{"compound": "LiNaSO4", "space_group": "P63", "experiment": "LiNaSO4 (hexagonal, P31c): density 2.54 g/cm³", "method": "r²SCAN", "calculated density [g/cm³]": 2.34, "E_coh [eV atom⁻¹]": 4.39}
{"compound": "La2BiTe", "space_group": "R-3m", "method": "r²SCAN", "net magnetization [μB per atom]": 0.00}
{"compound": "SiNCl", "space_group": "Pmmn", "method": "r²SCAN", "electronic part of the relative permittivity (ε_el)": 3.92}
{"compound": "CaGeO3 perovskite", "space_group": "Pnma", "method": "r²SCAN", "remark": "without LO-TO splitting", "ω_max(Γ) [cm⁻¹]": 794}
{"compound": "Th2La3", "space_group": "R-3m", "method": "linear response in PBEsol", "λ_ep": 1.39}
{"compound": "CaB2N2H10", "space_group": "C2", "method": "at 0 K, r2SCAN+rVV10", "largest linear electro-optic coefficient at constant strain [pm/V]": 1.15, "max. n³r^S [pm/V]": 5.4, "n³r^S/ε in the optimum orientation (ε ∥ applied field) [pm/V]": 0.94}
{"compound": "GeSbSe2Br", "space_group": "R3m", "method": "r2SCAN+rVV10", "remark": "without LO-TO splitting", "ω_max(Γ) [cm⁻¹]": 230}
{"compound": "ScAuBeSe3", "space_group": "P-3m1", "method": "r²SCAN", "net magnetization [μB per atom]": 0.00}
{"compound": "Ti2BaO5", "space_group": "C2/m", "experiment": "volume 12.68 Å³/atom (diffraction)", "method": "r²SCAN", "volume [A^3/atom]": 12.7}
{"compound": "Li2Cd3SiAs4", "space_group": "I-42m", "method": "r²SCAN", "calculated Kane parameter E_p for the transition across the lowest direct bandgap [eV]": 8.17, "calculated optical absorption edge minus bandgap [eV]": 0.10}
{"compound": "PbTl2SiS4", "space_group": "Cm", "method": "r2SCAN, static, by perturbation theory", "powder-averaged static SHG coefficient [pm/V]": 23.19, "maximum static SHG coefficient for parallel polarizations [pm/V]": 34.82}
{"compound": "ScBaKH6", "space_group": "F-43m", "method": "DD-r2SCANH with spin-orbit coupling", "lowest direct band-to-band transition energy minus band gap in DD-r2SCANH [eV]": 0.12}
{"compound": "SiCH2Br2", "space_group": "Ima2", "method": "r2SCAN+rVV10", "net magnetization [μB per atom]": 0.00}
{"compound": "Au2ZnCl4", "space_group": "P42/nnm", "method": "HSE06, on the structure from r2SCAN+rVV10, of the electrons alone, at long wavelengths", "birefringence Δn calculated with HSE06": 0.249, "refractive index n (HSE06)": 1.912}
{"compound": "ZnAg2Zr", "space_group": "Fm-3m", "method": "r²SCAN", "formation enthalpy [eV atom⁻¹]": -0.08}
{"compound": "Pd2NaS3", "space_group": "P63mc", "method": "r2SCAN+rVV10", "calculated density [g/cm³]": 4.64, "decomposition energy (negative if stable) [meV/atom]": 27, "E_coh [eV atom⁻¹]": 3.84}
{"compound": "ZrPd3Zn2H", "space_group": "P4/mmm", "method": "r²SCAN", "net magnetization [μB per atom]": 0.00}
{"compound": "B2P2O7F2", "space_group": "C2", "method": "r²SCAN", "formation enthalpy [eV atom⁻¹]": -2.54}
{"compound": "LiLaI2", "space_group": "P-6m2", "method": "r²SCAN", "formation enthalpy [eV atom⁻¹]": -1.28}
{"compound": "SnHfS3", "space_group": "Pnma", "method": "r2SCAN+rVV10", "net magnetization [μB per atom]": 0.00}
{"compound": "Pb2In2YbBa", "space_group": "P-6m2", "method": "r²SCAN", "net magnetization [μB per atom]": 0.00}
{"compound": "wurtz-stannite CdAg2GeS4", "method": "r²SCAN", "electronic part of the relative permittivity (ε_el)": 6.33}
{"compound": "rutile-type RuO2", "experiment": "formation enthalpy -305 kJ/mol (tetragonal, 298 K)", "method": "r²SCAN", "formation enthalpy [eV atom⁻¹]": -1.19}
{"compound": "LiHCl2", "space_group": "R-3m", "method": "vdW-DF-cx", "net magnetization [μB per atom]": 0.00}